DFT results

Calculations on a (10-10) slab of hexagonal CdTe (16.2 Å film) with DFT (PBE) yield an ionization energy of 5.29 eV. When CdTe (F-43m) is measured, the ionisation energy is 5.8 eV.
Calculations on a (100) slab of CCrS (space group Pmn2_1) (4.3 Å film) with DFT (PBEsol) (remark: doubtful) yield an ionization energy of 5.13 eV.
Calculations on a free-standing 2D crystal of Cl2Zn (space group R-3m) (2 layers) with PBE+D3(BJ) yield an ionization energy of 7.80 eV.
Calculations on a free-standing 2D crystal of HSi3 with HSE06 hybrid DFT yield an ionization energy of 5.22 eV.
With r2SCAN+rVV10, we obtain for a free-standing 2D crystal of SSb4Se2Te3 (remark: doubtful) an ionization energy of 5.38 eV.
With DFT-LDA, we obtain for a free-standing 2D crystal of 4H-GaSe (3 layers) an ionization energy of 5.39 eV. In the lab, GaSe (P-6m2) shows an ionisation energy of 5.4 eV (ultraviolet photoemission in ultrahigh vacuum).
Calculations on a (001) slab of wolframite-type O4ScTa (5.2 Å film) with DFT (PBE) yield an ionization energy of 6.82 eV.
Calculations on a (010) slab of AlIn2N5Sc2 (space group Imm2) (4.6 Å film) with DFT (PBE) yield an ionization energy of 4.05 eV.
With HSE06@PBE, we obtain for a (11-20) slab of Cd2S2SeZn (space group P3m1) (8.3 Å film) an ionization energy of 6.61 eV.
Calculations on a free-standing 2D crystal of BiSbTe3 (space group R3m) (2 layers) with RPBE+D3 (remark: doubtful) yield an ionization energy of 4.52 eV.
Calculations on a (001) slab of monoclinic HfO2 (13.2 Å film) with DFT-LDA yield an ionization energy of 7.42 eV.
With PBE0+D3(BJ)-ATM, we obtain for a free-standing 2D crystal of Cu2O4S (space group Fddd) (1 layer) an ionization energy of 6.63 eV.
Calculations on a free-standing 2D crystal of Bi3SbTe6 (space group Cm) (2 layers) with HSE06@PBE yield an ionization energy of 5.01 eV.
With DFT (PBE), we obtain for a (11-20) slab of HgSeTe2Zn2 (space group P3m1) (6.4 Å film) an ionization energy of 5.13 eV.
Calculations on a (10-10) slab of H6MgSr2 (space group P-3m1) (18.7 Å film) with r2SCAN+D4 yield an ionization energy of 3.02 eV.
With PBE0@PBE, we obtain for a (100) slab of GeO4Sn (space group P-42_1m) (4.6 Å film) an ionization energy of 10.20 eV.
Calculations on a (010) slab of In2N3Y (space group Immm) (4.8 Å film) with DFT (PBEsol) yield an ionization energy of 4.11 eV.
With PBE0@PBE, we obtain for a (010) slab of alpha-AlHO2 (4.3 Å film) an ionization energy of 10.32 eV.
Calculations on a (11-20) slab of wurtzite InSb (4.7 Å film) with DFT (PBE) yield an ionization energy of 4.99 eV. In the lab, InSb (F-43m) shows an ionisation energy of 4.8 eV (sum of gap and electron affinity).
With DFT (PBEsol), we obtain for the (110) surface of antifluorite Mg2Sn (space group Fm-3m) (4.8 Å film) an ionization energy of 3.84 eV.
With HSE06@PBE, we obtain for the (11-20) surface of Cd2SeTe (space group P3m1) (6.8 Å film) an ionization energy of 6.10 eV.
With DFT (PBE), we obtain for a (101) slab of tetragonal GeO2 (9.7 Å film) an ionization energy of 7.41 eV.
With PBE+D3(BJ), we obtain for a free-standing 2D crystal of Bi2Te3 (space group R-3m) (3 layers) an ionization energy of 4.92 eV. When Bi2Te3 (R-3m) is measured, the ionisation energy is 5.3 eV (photoemission threshold).
With PBE+D3(BJ), we obtain for a free-standing 2D crystal of HfSSe (space group P3m1) (4 layers) (remark: doubtful) an ionization energy of 5.59 eV.
Calculations on a (100) slab of O4TiZr (space group Pmn2_1) (7.8 Å film) with HSE06 hybrid DFT yield an ionization energy of 8.41 eV.
With DFT-LDA, we obtain for the (010) surface of In2AlAs3 (space group Imm2) (18.9 Å film) an ionization energy of 5.15 eV.
Calculations on the (11-20) surface of In2PSb (space group P3m1) (4.4 Å film) with PBE+D3 yield an ionization energy of 5.22 eV.
With PW91, we obtain for a (010) slab of GeSeSn2Te2 (space group P2_1/m) (6.5 Å film) an ionization energy of 4.58 eV.
With PBE0@PBE, we obtain for a (100) slab of Ge4S3Se5 (space group C2) (5.1 Å film) an ionization energy of 6.79 eV.
With DFT-LDA, we obtain for a (001) slab of Ge2Si3 (space group C2/m) (5.3 Å film, hydrogen-capped) an ionization energy of 5.16 eV.
Calculations on a (100) slab of Cd2S3Zn (space group I-4m2) (6.1 Å film) with DFT (PBE) yield an ionization energy of 5.86 eV.
Calculations on a (10-10) slab of H3Li2Na (space group P-3m1) (13.1 Å film) with DFT-LDA yield an ionization energy of 4.06 eV.